crystal  space group  system  functional  volume [A^3/atom]  experiment
MgAgAs-type LuNiSb  -  -  PBE+U  21  volume = 20.04 Å³/atom (diffraction)
Ta3Mo5  Pmmm  -  r2SCAN meta-GGA  16  -
monoclinic AuScI₄ (gold scandium iodide)  C2/m  -  PBE+D3(BJ)  35  -
ε1-copper germanide  Pmmn  -  PET-OMat-S (machine-learned potential)  13  -
hexagonal WMoS₄ (tungsten molybdenum sulfide)  P6̄m2  -2.4% (0001) biaxial strain  MACE-MPA-0+D3(BJ) (machine-learned potential)  17  -
tetragonal SrAl₂ZrO₆ (strontium aluminum zirconium oxide)  I4̄2m  -  SCAN  10  -
Sc2InGa2N5  R-3m  -  PET-MAD-S 1.6 (machine-learned potential)  11  -
orthorhombic SnSiO₄  Cmmm  uniaxial strain ε = +1.6% along [100]  CHGNet 0.3.0 (machine-learned potential)  10  -